First-principles data

GeZrO$_4$ [Cmmm, #65], (010) face, t$_{film}$ = 6.7 Å
functional: GGA-PBE
computed direct gap E$_g$,dir: 1.763 eV

theta-Al$_2$O$_3$, (100) face, t$_{film}$ = 5.7 Å
functional: HSE06@PBE
computed direct gap E$_g$,dir: 6.290 eV
measured: bulk Al2O3 (α, R-3c): band gap 8.7 eV (single crystal)

Sb$_4$SeTe$_5$ [P2/m, #10], two-dimensional crystal, 2-layer stack
functional: DFT-LDA
computed direct gap E$_g$,dir: 0.445 eV

TiGeO$_4$ [Cmmm, #65]
functional: GGA-PBE
computed direct gap E$_g$,dir: 1.196 eV

HfTe$_2$ [Fd$\bar{3}$m, #227], (001) face, t$_{film}$ = 11.3 Å
functional: GGA-PBEsol
remark: doubtful: the gap is so narrow that the bands may be crossed or inverted
computed direct gap E$_g$,dir: 0.031 eV

MgO [Fm-3m]
functional: rev-vdW-DF2
computed direct gap E$_g$,dir: 4.380 eV
measured: band gap 7.8 eV

AlN [Fm$\bar{3}$m, #225], (110) face, t$_{film}$ = 7.2 Å
functional: HSEsol
computed direct gap E$_g$,dir: 1.911 eV
measured: AlN (F-43m): smallest direct gap 5.93 eV (film, spectroscopic ellipsometry)

Cd4SSe3 [Cm], (010) surface, 10.6 Å film
functional: HSE06 hybrid DFT
computed direct gap E$_g$,dir: 2.424 eV

orthorhombic perovskite MgGeO$_3$, (100) face, t$_{film}$ = 7.7 Å
functional: HSE06@PBE
computed direct gap E$_g$,dir: 3.682 eV
measured: bulk MgGeO3 (Pbca): optical gap 5.68 eV (polycrystal, 295 K, diffuse reflectance)

MgZn$_2$SeTe$_2$ [Imm2, #44]
functional: GGA-PBE
computed direct gap E$_g$,dir: 1.224 eV

rutile SnO$_2$ [P4$_2$/mnm, #136], (100) face, t$_{film}$ = 4.8 Å
functional: HSEsol
computed direct gap E$_g$,dir: 3.418 eV
measured: SnO2 (P42/mnm): band gap 3.6 eV (n-type)

Cd3SSeTe [P3m1, No. 156], (11-20) face, d_slab = 8.7 Å
functional: HSE06 hybrid DFT
computed direct gap E$_g$,dir: 2.279 eV

GaScN$_2$ [R3m, #160]
functional: GGA-PBEsol
computed direct gap E$_g$,dir: 2.316 eV

SnZnTe$_2$ [R3m, #160], two-dimensional crystal, 1 monolayer
functional: PBE+D3(BJ)
computed direct gap E$_g$,dir: 1.168 eV

Bi$_3$SbSeTe$_5$ [Cm, #8], (010) face, t$_{film}$ = 8.6 Å
functional: HSE06 hybrid DFT
computed direct gap E$_g$,dir: 0.910 eV

BaMg$_2$Sb$_2$ [P$\bar{3}$m1, #164]
functional: GGA-PBE
computed direct gap E$_g$,dir: 1.416 eV